Simulation summary

| Compound | Symmetry | System | Method | Remark | Result | expt. |
|---|---|---|---|---|---|---|
| La2Ni3MnSi4 | P-4m2 | - | DFT-LDA | - | density of states within about 0.2 eV of the Fermi level 0.651 states/eV per atom; spin polarisation near the Fermi level 7.87 %; largest spin moment on one atom 2.254 μB | - |
| YRu | Pm-3m | -2.25% [111] uniaxial strain | hybrid DFT (HSE06) | - | volume 19.2 Å³ per atom | - |
| Cu3AgCd2Si2Se4Te4 | C2 | cell parameters taken from Cu3AgCd2Si2S4Te4 | DFT (PBEsol) | - | calculated smallest direct gap 0.345 eV | - |
| TaFeNi2 | I4/mmm | - | DFT (r2SCAN) | - | formation energy -0.17 eV per atom | - |
| WCrPd4 | P4/mmm | cell parameters taken from WMoPd4 | SCAN | - | density of states within about 0.2 eV of the Fermi level 0.942 states/eV per atom | - |
| WO2 | C2/c | - | revTPSS | - | calculated band gap 0.00 eV | - |
| TiV3In2Ge2 | P3m1 | - | BEEF-vdW | - | density of states within about 0.2 eV of the Fermi level 0.942 states/eV per atom | - |
| Sr2ScNbO6 | Fm-3m | - | hybrid DFT (HSE06) | - | formation energy -3.28 eV per atom | - |
| K2SrPbSn2O7 | P3 | - | DFT (r2SCAN) | - | density 4.488 g/cm³; mean distance to the nearest neighbour 2.117 Å; lattice constant a 6.073 Å; lattice constant c 8.369 Å; mean distance from the Sn site to its 4 nearest neighbours 1.960 Å | - |
| RuPdGe2Si2 | R-3m | cell parameters taken from RuNiGe2Si2 | MVS | - | density of states within about 0.2 eV of the Fermi level 0.330 states/eV per atom | - |
| CoAg3Cu4 | Pmm2 | - | DFT (PBEsol) | - | formation energy 0.21 eV per atom | - |
| Bi2WO6 | Aea2 | (100) plane strained biaxially by +1% | DFT (PBEsol) | - | calculated band gap 2.08 eV | - |
| Ca3Lu3As2PS3 | Cm | - | hybrid DFT (HSE06) | - | density 5.505 g/cm³; mean distance to the nearest neighbour 2.797 Å; lattice constant a 6.962 Å; lattice constant b 12.06 Å; lattice constant c 7.022 Å; β of the conventional cell 109.3 ° | - |
| Fe2Pd3Pt2Ni | Amm2 | -4.5% uniaxial strain along [010], other dimensions held | DFT (r2SCAN) | doubtful | energy relative to the unstrained cell 37.34 meV/atom | - |
| TiMnIr6 | P-6m2 | - | DFT (r2SCAN) | - | density of states within about 0.2 eV of the Fermi level 0.831 states/eV per atom; spin polarisation near the Fermi level 23.60 %; shear modulus (Hill average) 147.9 GPa; Young's modulus (Hill average) 378.9 GPa; elastic constant C11 510.0 GPa; elastic constant C12 161.9 GPa | - |
| SiO2 | P2_1 | - | hybrid DFT (HSE06) | - | calculated band gap 7.40 eV | SiO2 (phase not stated): band gap = 9.0 eV (indirect) |
| CeRu2BP | Cmcm | - | DFT (r2SCAN) | - | lowest optical phonon at the zone centre (negative if imaginary) 96.36 cm⁻¹ | - |
| Ge3Si3C8 | R3m | - | DFT (PBEsol) | - | formation energy 0.33 eV per atom | - |
| In2BiS | P4/mmm | - | HISS | - | calculated band gap 0.00 eV | - |
| Ca3SiO | Pnma | (010) plane strained biaxially by +1% | N12 | doubtful | volume 20.0 Å³ per atom | unstrained Ca3SiO (Pnma): volume = 20.98 Å³/atom (diffraction) |
| ScNiCr2O6 | R3 | - | SOGGA | - | density of states within about 0.2 eV of the Fermi level 0.523 states/eV per atom; spin polarisation near the Fermi level 99.98 %; largest spin moment on one atom 2.481 μB | - |
| CaPb2S3 | P-3m1 | - | RPA@r2SCAN | - | formation energy -1.29 eV per atom | - |
| SrAuBi | P-6m2 | - | WC | - | formation energy -0.72 eV per atom | - |
| As4Te3 | R-3m | (0001) plane strained biaxially by -0.8% | OFR2 | doubtful | density of states within about 0.2 eV of the Fermi level 0.104 states/eV per atom | - |
| Lu4NO3 | Pm-3m | - | vdW-DF-C09 | - | bulk modulus 171 GPa | - |
| C6H10N2O4 | Ibam | at p = 4.5 GPa | r2SCAN+D4 | - | volume 7.0 Å³ per atom | C6H10N2O4 (Ibam) at ambient pressure: volume = 8.17 Å³/atom (293 K, diffraction) |
| KIF | I4/mmm | - | DFT-LDA | - | volume 25.2 Å³ per atom | - |
| In3Ga3N3PAs2 | P1 | at 4.5 GPa | hybrid DFT (HSE06) | - | calculated band gap 0.00 eV | - |
| K2NaTa3O9 | P-3m1 | -2.4% biaxial strain in the (0001) plane, other dimensions held | MACE-MPA-0 (machine-learned potential) | - | energy relative to the unstrained cell 20.31 meV/atom; mean in-plane stress, positive in tension -10.97 GPa | - |
| WMoSi3C5 | R3m | -4.5% equibiaxial strain in (0001), other strain components zero | DFT (r2SCAN) | - | density of states within about 0.2 eV of the Fermi level 0.380 states/eV per atom; energy relative to the unstrained cell 89.71 meV/atom; mean in-plane stress, positive in tension -30.49 GPa | - |
| AlGaNb2O8 | Cm | - | DFT (PBEsol) | - | formation energy -2.65 eV per atom | - |
| BiTeSe3 | P21/m | - | LAK | - | density of states within about 0.2 eV of the Fermi level 0.332 states/eV per atom | - |